TaSi (space group P63/mmc), at 3 GPa
functional: DFT-PBE
remark: doubtful
average vF: 3.857 10⁵ m/s

hcp Ni (space group P6₃/mmc, hexagonal)
functional: DFT-PBEsol
remark: doubtful
average vF: 2.152 10⁵ m/s

L12 AuPd₃
functional: RPBE
remark: doubtful
average vF: 2.493 10⁵ m/s

L11 CuNi (space group R-3m, rhombohedral)
functional: DFT-PBEsol
average vF: 3.392 10⁵ m/s

FeCoMnNi (space group P4mm), on the lattice of FeCoPtNi
functional: DFT-PBE
remark: doubtful
average vF: 2.351 10⁵ m/s

hexagonal Au₃In (space group P-6m2, hexagonal)
functional: DFT (LDA)
remark: doubtful
average vF: 10.56 10⁵ m/s

cubic HfSi (space group Fm-3m, cubic)
functional: optB88-vdW
remark: doubtful
average vF: 4.232 10⁵ m/s

tetragonal AlGa (space group P4/mmm, tetragonal), at a pressure of 8 GPa
functional: DFT-PBEsol
average vF: 15.14 10⁵ m/s

tetragonal AgAlCo (space group I4mm, tetragonal), +0.8% uniaxial deformation along [001]
functional: DFT (r2SCAN)
average vF: 4.690 10⁵ m/s

CoFe (space group R-3m)
functional: DFT-PBEsol
average vF: 2.676 10⁵ m/s
largest atomic spin magnetic moment: 2.237 μ_B
direction-averaged Drude plasma frequency: 6.005 eV
in-plane Drude plasma frequency: 6.158 eV
ωp ∥ c: 5.687 eV
product of resistivity and electron mean free path along the c direction: 6.706 10⁻¹⁶ Ω m²
experimental value: Fe0.5Co0.5 (B2, Pm-3m): ordered moment 3 μB (for Fe, ordered alloy, approximate value, polarised neutron diffraction)

L12 Cu3Ag (space group Pm-3m), -1% biaxial strain in the (001) plane
functional: AM05
remark: doubtful
average vF: 8.730 10⁵ m/s

tetragonal CoFeMn₂ (space group P4/mmm, tetragonal)
functional: DFT-PBEsol
average vF: 2.180 10⁵ m/s
spin polarisation in the vicinity of the Fermi level: 77.03 %
largest atomic spin magnetic moment: 2.199 μ_B

cubic AuPt₃ (space group Pm-3m, cubic), in the unit cell of Fe₃Au
functional: DFT-PBEsol
average vF: 4.805 10⁵ m/s
Voigt–Reuss–Hill shear modulus: 149.0 GPa
Hill-averaged Young's modulus: 415.8 GPa
C11: 771.1 GPa
C12: 609.3 GPa
C44: 224.0 GPa

rocksalt SZn
functional: DFT (LDA)
average vF: 4.182 10⁵ m/s

trigonal SeTeTi (space group P3m1, trigonal), in the unit cell of PdTeSe
functional: rev-vdW-DF2
average vF: 2.184 10⁵ m/s

hexagonal NbP (space group P6₃/mmc, hexagonal)
functional: revPBE
remark: doubtful
average vF: 2.997 10⁵ m/s

TiN (space group P63/mmc)
functional: DFT (LDA)
remark: doubtful
average vF: 3.777 10⁵ m/s

cubic NNb (space group Fm-3m, cubic)
functional: DFT (r2SCAN)
average vF: 9.271 10⁵ m/s

L21 Co₂FeSi
functional: WC
average vF: 3.380 10⁵ m/s
largest atomic spin magnetic moment: 2.938 μ_B
experimental value: ordered moment 2.6 μB (L2_1 full Heusler, for Fe, 300 K, XMCD at L2)

cubic PTl (space group Pm-3m, cubic)
functional: PBEsol+SOC
remark: doubtful
average vF: 9.219 10⁵ m/s

hexagonal Ag₂Hg (space group P6/mmm, hexagonal)
functional: PBE+D3(BJ)
remark: doubtful
average vF: 10.80 10⁵ m/s

Co3Fe (space group P-3m1), on the lattice of Co3Al
functional: DFT-PBE
average vF: 2.278 10⁵ m/s
spin polarisation in the vicinity of the Fermi level: -73.40 %
largest atomic spin magnetic moment: 2.531 μ_B
direction-averaged Drude plasma frequency: 5.355 eV
in-plane Drude plasma frequency: 5.559 eV
ωp ∥ c: 4.922 eV

hexagonal MnS (space group P6₃/mmc, hexagonal), at a pressure of 10 GPa
functional: DFT-PBEsol
average vF: 2.607 10⁵ m/s
largest atomic spin magnetic moment: 2.578 μ_B
experimental value: MnS (α, Fm-3m) at ambient pressure: ordered moment 5 μB (for Mn, low temperature, neutron diffraction)

rocksalt EuS, +1.6% axial strain along [111] at fixed cross-section
functional: DFT-PBEsol
average vF: 1.463 10⁵ m/s
largest atomic spin magnetic moment: 6.756 μ_B